Calculated properties

In2CaGe in Fm-3m was studied in PBEsol, where its calculated VBM–CBM gap equals 0.00 eV.
Within r²SCAN, TiNb₁₅ in Pm3̄m (+0.8% biaxial strain in the (110) plane) is found to have a calculated VBM–CBM gap of 0.00 eV.
Within PET-OMat-S (machine-learned potential), SrNiCu₄ in P6̄m2 is found to have a c44 of 47.91 GPa, a polycrystalline Poisson's ratio ν (Hill average) of 0.304, a v_L (polycrystal) of 4.485 km s⁻¹, a polycrystalline transverse sound velocity of 2.379 km s⁻¹ and a Debye temperature from elastic wave velocities of 316.7 K.
Within PBEsol, Ag₂ZnBr₄ in Aem2 (remark: doubtful) is found to have a reciprocal of the direction-averaged inverse hole effective mass of 1.375 m_e.
rock salt ZnO in Fm3̄m (-1.5% uniaxial strain along [111]) was studied in r²SCAN, where its strain energy equals 1.669 meV atom⁻¹ and its σ (uniaxial, tension positive) equals -3.647 GPa.
Within PBEsol, AuGaSe₂ in R3̄m is found to have a G_VRH of 13.03 GPa, a Hill Young's modulus E_H of 36.52 GPa, a c11 of 72.65 GPa, a c12 of 32.81 GPa, a c13 of 43.53 GPa and a c33 of 258.3 GPa.
Ag₂WBr₆ in R3̄ was studied in r²SCAN (remark: doubtful: it includes the strain energy of another functional's geometry), where its E_form equals -0.54 eV atom⁻¹.
Within PET-MAD-S 1.6 (machine-learned potential), LaY5As6 in C2/m (-1% biaxial strain in the (010) plane) is found to have a strain energy of 2.425 meV atom⁻¹ and a ⟨σ_∥⟩ (tension positive) of -1.576 GPa.
Within PBEsol, ScBiO₃ in Cc (at 10 GPa) is found to have a mean atomic volume of 12.4 A^3/atom. Experiment gives ScBiO3 (C2) at ambient pressure a volume of 13.73 Å³/atom (diffraction).
ScAuIn5 in P4/mmm (-3% uniaxial strain along [001]) was studied in HLE17, where its average DOS within approximately ±0.2 eV of the Fermi level equals 0.486 states/eV per atom.
Within r²SCAN, Ru₂NiCu₅ in P3m1 is found to have an a-axis length of 2.584 Å, a c-axis lattice parameter of 16.77 Å, a theoretical density of 9.912 g/cm³ and a mean NN distance of 2.532 Å.
Within LDA, Cu2CdPbS3Te in Cm (remark: doubtful: it includes the strain energy of another functional's geometry) is found to have an E_form of -0.30 eV atom⁻¹.
C10H8N2O2S in P-1 was studied in optB88-vdW (remark: doubtful: it includes the strain energy of another functional's geometry), where its E_form equals -0.11 eV atom⁻¹.
TbNiBi in F-43m was studied in r²SCAN, where its maximum atom-resolved spin moment equals 6.010 μ_B.
Within r²SCAN, Ta2Ru4CoNi in P4/mmm is found to have an E_form of -0.21 eV atom⁻¹.
Within PBEsol, Sr₃NiN₂O in P4/mmm (-0.75% biaxial strain in the (001) plane) is found to have a maximum atom-resolved spin moment of 0.927 μ_B, a strain energy of 1.187 meV atom⁻¹ and a ⟨σ_∥⟩ (tension positive) of -1.352 GPa.
Within TASK, Ba₃Ca₂Nb₄O₁₅ in P3m1 is found to have a reciprocal of the direction-averaged inverse hole effective mass of 1.837 m_e.
MgPt₄Ni₂Pd₂ in Imm2 was studied in TM, where its average DOS within approximately ±0.2 eV of the Fermi level equals 0.945 states/eV per atom, its spin polarization P close to the Fermi level equals -30.84 % and its maximum atom-resolved spin moment equals 0.788 μ_B.
Within TPSS, RuIrNi₂Al₄ in Pmm2 is found to have a calculated VBM–CBM gap of 0.00 eV.
LiSr₂AgP₂ in P6̄m2 (on the lattice of LiBa2AgP2) was studied in AM05, where its c33 equals 56.50 GPa, its c44 equals 21.74 GPa, its polycrystalline Poisson's ratio ν (Hill average) equals 0.173, its v_L (polycrystal) equals 4.192 km s⁻¹, its polycrystalline transverse sound velocity equals 2.636 km s⁻¹ and its Debye temperature from elastic wave velocities equals 295.4 K.
Within WC, H-type La2Si2O7 in P-1 (-0.8% uniaxial strain along [010]) is found to have a calculated VBM–CBM gap of 4.72 eV.
V5Ru4Ni in P4/mmm was studied in LAK, where its average DOS within approximately ±0.2 eV of the Fermi level equals 1.289 states/eV per atom.
Within HSE06, ScSi₂ in Cmcm is found to have an average DOS within approximately ±0.2 eV of the Fermi level of 0.296 states/eV per atom.
Within HSE12s, Mn₃Ni₂IrSi₆ in C2/m is found to have a mean atomic volume of 10.9 A^3/atom.
Within r²SCAN, Mg₄Au₈Al₃Si in Pm3̄m is found to have a calculated VBM–CBM gap of 0.00 eV.
Pt₅Al in P4/mmm was studied in EAM (force field), where its G_VRH equals 57.60 GPa, its Hill Young's modulus E_H equals 159.5 GPa, its c11 equals 332.8 GPa, its c12 equals 183.7 GPa, its c13 equals 197.5 GPa and its c33 equals 259.5 GPa.
Fe7Ir in P4/mmm was studied in HSE12, where its calculated VBM–CBM gap equals 0.00 eV.
Co₂Pt₅Ni₃ in C2/m was studied in PBEsol, where its a-axis length equals 8.145 Å, its b-axis length equals 3.781 Å, its c-axis lattice parameter equals 8.371 Å, its theoretical density equals 16.36 g/cm³, its mean NN distance equals 2.604 Å and its ∠(a, c) of the conventional cell equals 92.21 degrees.
Within SevenNet-0 (machine-learned potential), Hf6AlGa in P-6m2 is found to have a mean atomic volume of 20.3 A^3/atom.
Within MACE-MPA-0 (machine-learned potential), In4GaB2P7 in Imm2 is found to have a mean atomic volume of 21.0 A^3/atom.
Within LAK, Mg₂Ge in P6̄2m is found to have a mean atomic volume of 20.0 A^3/atom.
HfPdGa in P6̄2m was studied in OFR2, where its mean atomic volume equals 16.7 A^3/atom. Experimentally, HfPdGa (P-62c) has a volume of 16.99 Å³/atom (293 K, diffraction).